Calculated properties

formula, symmetry, case, method, remark, mean atomic volume [Å^3/atom], experiment
CsCuH4SO5, #8, -, PBE, -, 13.6, -
Pb3GeSe4, Pm-3m, -, PET-MAD-S 1.6 (machine-learned potential), -, 28.1, -
tetragonal BaTiO3, #99, -1% uniaxial strain along [100], SevenNet-l3i5 (machine-learned potential), -, 13.4, unstrained BaTiO3 (P4mm): volume = 12.85 Å³/atom (diffraction)
Mg4TiSiO8, #156, -, SevenNet-l3i5 (machine-learned potential), -, 11.2, -
Cu2InGaSe4, #82, +1.5% biaxial strain in the (100) plane, PBEsol, -, 23.1, -
MoTiS4, P-4m2, -, PBEsol, -, 17.1, -
Ag2NiSn, #59, at 10 GPa, PBE, -, 16.0, -
Eu3Mg3Sb4, I-43d, -, PBE+U, -, 29.9, -
Mg3MnZn2O6, #156, P3m1 order with 25% unlike pairs, PBEsol, not the ground state, 12.1, -
CaCoNiP2, #119, -, PBEsol, -, 13.7, -
Sc3Fe4Si4, #71, -, PBE, -, 14.6, -
K4CdP2, #166, -, PET-OMat-S (machine-learned potential), -, 36.8, -
SnGe, #187, +1% biaxial strain in the (11-20) plane, PET-OMat-S (machine-learned potential), -, 30.5, -
alpha-TeO2, P41212, -3.6% uniaxial strain along [110], PBEsol, -, 13.9, unstrained TeO2 (P41212): volume = 14.66 Å³/atom (diffraction)
HfTa2C3, #71, -1% biaxial strain in the (001) plane, LDA, -, 10.9, -
HfPtTe4, #10, -, r²SCAN+D3(BJ), -, 29.0, -
Ge3Si7, #160, -1.5% biaxial strain in the (0001) plane, Tersoff (force field), -, 20.3, -
Hf2N2O, #15, -2% biaxial strain in the (001) plane, PBEsol, -, 12.0, -
ScMg3, #221, -, AM05, -, 22.6, -
TaMo3S6Se2, Imm2, -, PBE+D3(BJ), -, 18.2, -
Mg2SiO4, #139, at 5 GPa, PBE, -, 9.2, "Mg2SiO4 (Pnma) at ambient pressure: volume = 10.31 Å³/atom (77 K, diffraction)"
ZrSbH3, #63, -, PET-OMat-S (machine-learned potential), -, 12.0, -
Zr3ScN, #63, -, PBE, -, 19.3, -
K2PbO3, Cmc21, -, SevenNet-0 (machine-learned potential), -, 19.5, K2PbO3 (P63/mcm): volume = 15.87 Å³/atom (diffraction)